Simulation summary

formula; symmetry; system; observed; functional; remark; result
orthorhombic Pd₃Be₂; Fmmm, no. 69; -; -; PET-OMAD-S (machine-learned potential); -; ΔE_f -0.59 eV atom⁻¹
rhombohedral CoKAsO₄; R-3, no. 148; -; -; DFT-r2SCAN; -; maximum spin magnetic moment on a single atom 2.690 μ_B
monoclinic ordered In₀.₅Al₁.₅O₃; Cm, no. 8; -; -; SevenNet-0 (machine-learned potential); -; lowest zone-center optical phonon frequency (negative if imaginary) 116.1 cm⁻¹
Cd3PBi; Cmme; -; -; PW91; doubtful; D(E) averaged from about 0.2 eV below to about 0.2 eV above E_F 0.331 states/eV per atom
PtGe3Se3Te; P4/mmm; +2% uniaxial strain along [110], other dimensions held; -; BLYP; doubtful; D(E) averaged from about 0.2 eV below to about 0.2 eV above E_F 0.228 states/eV per atom
rutile SnO2; P42/mnm; -1% uniaxial strain along [100]; unstrained SnO2 (P42/mnm): volume 11.92 Å³/atom (diffraction); DFT-PBEsol; -; cell volume per atom 12.2 Å3/atom
rhombohedral graphite (carbon); -; -; C (diamond, Fd-3m): band gap 5.5 eV; vdW-DF-cx; -; theoretical energy band gap 0.00 eV
delta-tungsten mononitride; P-6m2, no. 187; -; -; DFT (LDA); -; "D(E) averaged from about 0.2 eV below to about 0.2 eV above E_F 0.480 states/eV per atom; average Fermi velocity 7.413 10⁵ m/s"